First-principles data

formula; space group; system; method; result; experimental value
monoclinic HfO2; -; biaxially strained by -1.2% in the (001) plane; MACE-MPA-0 (machine-learned potential); average volume per atom 11.6 Å³ per atom; unstrained HfO2 (P21/c): volume 11.53 Å³/atom (diffraction)
ordered Cd0.75Zn0.25Se; Pm; -; DFT (PBEsol); directionally averaged hole effective mass (harmonic mean) 0.186 m0; -
Bi2Te3; R-3m; biaxially strained by +1% in the (0001) plane; GFN1-xTB (tight binding); average volume per atom 30.4 Å³ per atom; unstrained Bi2Te3 (R-3m): volume 33.87 Å³/atom (diffraction)
L11 CuNi; R-3m; biaxially strained by +2% in the (0001) plane; EAM (force field); average volume per atom 11.7 Å³ per atom; -